Computed values

GaAl2P2Sb (P3m1) by PBEsol → cell volume per atom 23.0 Å^3/atom
kesterite Cu2Se4SnZn by HSE06 → cell volume per atom 23.4 Å^3/atom; vs experiment: Cu2Se4SnZn (I-42m): volume 22.93 Å³/atom (diffraction)